DFT results

tetragonal Rb2CaCl2I2 in I4/mmm, at 6 gigapascals by hybrid DFT (HSE06) -> calculated direct band gap 5.342 eV
monoclinic Cd2Sn2AsP3 in C2 by hybrid DFT (HSE06) -> calculated direct band gap 0.924 eV
B-Ta2O5 by PBE0-1/3 -> calculated direct band gap 6.412 eV; vs observed: Ta2O5 (Amm2): band gap = 4.0 eV (powder, diffuse reflectance)
trigonal CsYSnCl6 in P312, under biaxial strain of -2.25% in the (0001) plane, other dimensions fixed by DD-RSH-CAM -> calculated direct band gap 6.527 eV
rhombohedral Sc2LuAlO6 in R-3 by DD-r²SCANH -> calculated direct band gap 7.438 eV
cubic FrCsPb2F6 in Fm-3m, (111) plane strained biaxially by -0.8% by B3LYP -> calculated direct band gap 4.459 eV, energy relative to the unstrained structure 0.489 meV per atom, mean in-plane stress σ∥ (positive = tensile) -0.408 GPa
tetragonal KNaZnTe2 in I-4m2 by HSE12 -> calculated direct band gap 2.139 eV
monoclinic CaPtAs2O8 in C2/m by GW (G₀W₀@r²SCAN) -> calculated direct band gap 3.943 eV